{"compound": "Sn2GeSSe5", "space_group": "P3m1", "method": "HSE12", "calculated band gap [eV]": 0.88}
{"compound": "Ba₂SrPbPt₂O₆", "space_group": "Cm, no. 8", "system": "+0.8% isotropic strain within the (010) plane", "method": "HSE06", "calculated band gap [eV]": 1.92}
{"compound": "V2TiSiC4", "space_group": "P3m1", "system": "+0.75% uniaxial strain along [0001]", "method": "HSE06", "calculated band gap [eV]": 0.00}
{"compound": "MnAlTe", "space_group": "F4̄3m, no. 216", "system": "in the MnRhTe lattice", "method": "PBEsol", "calculated band gap [eV]": 0.00}
{"compound": "GaAl₂BP₄", "space_group": "P3m1, no. 156", "system": "+1.5% isotropic strain within the (0001) plane", "method": "HSE06", "calculated band gap [eV]": 1.43}
{"compound": "Cd2Sn2AsSb3", "space_group": "C2", "system": "+3% uniaxial strain along [100], other dimensions held", "method": "GAM", "calculated band gap [eV]": 0.00}
{"compound": "rocksalt ZnO", "space_group": "Fm3̄m, no. 225", "system": "+5.4% [110]/[001] shear strain", "method": "LDA", "calculated band gap [eV]": 1.07, "experimental value": "unstrained ZnO (phase not stated): band gap = 3.37 eV (direct, bulk, approximate)"}
{"compound": "AuInS₂", "space_group": "R3̄m, no. 166", "system": "+2% uniaxial deformation along [0001], cell otherwise fixed", "method": "r2SCAN", "calculated band gap [eV]": 1.03}
{"compound": "ordered YSc₀.₅In₀.₅N₂", "space_group": "P4/mmm, no. 123", "system": "+3% isotropic strain within the (001) plane", "method": "HSEsol", "calculated band gap [eV]": 0.32}
{"compound": "Mg₂BN₂I", "space_group": "C2/c, no. 15", "method": "PBEsol+SOC", "calculated band gap [eV]": 3.24}
{"compound": "NiAgTe", "space_group": "P4/nmm", "method": "HSE06", "calculated band gap [eV]": 0.00}
{"compound": "NaYRuH6", "space_group": "F-43m", "system": "-2.4% biaxial strain in the (111) plane", "method": "B3LYP", "calculated band gap [eV]": 4.40}
{"compound": "Al5C3N", "space_group": "P63mc", "system": "+2% biaxial strain in the (0001) plane, other dimensions held", "method": "HSE06", "calculated band gap [eV]": 1.77, "experimental value": "unstrained Al5C3N (alloy, P63/mmc): band gap = 2.2 eV"}
{"compound": "ordered ZnSn₀.₅Si₀.₅P₂", "space_group": "I4̄, no. 82", "method": "r2SCAN+D3(BJ)-ATM", "calculated band gap [eV]": 1.45}
{"compound": "Heusler TiRu₂Sn", "method": "SOGGA11", "calculated band gap [eV]": 0.00}
{"compound": "hexagonal BN", "method": "HSE06", "calculated band gap [eV]": 5.50, "experimental value": "band gap = 5.9 eV (h-BN, approximate)"}
{"compound": "Ag2CdGeS2Se2", "space_group": "Fmm2", "method": "r2SCAN+SOC", "calculated band gap [eV]": 0.52}
{"compound": "VMo₃Cu₄Al₄", "space_group": "I4mm, no. 107", "system": "at 8 GPa", "method": "r2SCAN+SOC", "calculated band gap [eV]": 0.00}
{"compound": "CaTi₂Se₅", "space_group": "C2, no. 5", "method": "PBEsol", "calculated band gap [eV]": 0.00}
{"compound": "Cd₃Sn₃S₄Se₂", "space_group": "P3m1, no. 156", "system": "in the Pb₃Sn₃S₄Se₂ lattice", "method": "HSE12s", "calculated band gap [eV]": 0.79}
{"compound": "ordered Hf₀.₂₅Zr₀.₇₅GeSb", "space_group": "I4mm, no. 107", "method": "r2SCAN+SOC", "calculated band gap [eV]": 0.00}
{"compound": "Y₃AlHf₂N₄", "space_group": "Cm, no. 8", "method": "HSEsol", "calculated band gap [eV]": 0.00}
{"compound": "elpasolite K₂LiAlH₆", "method": "TASK", "calculated band gap [eV]": 4.85}
{"compound": "Mn₂P", "space_group": "I4/mcm, no. 140", "system": "+3.6% [001]/[110] shear strain", "method": "HSE06", "calculated band gap [eV]": 0.00, "experimental value": "unstrained Mn2P (P-62m): band gap = 0 eV (a metal, no gap)"}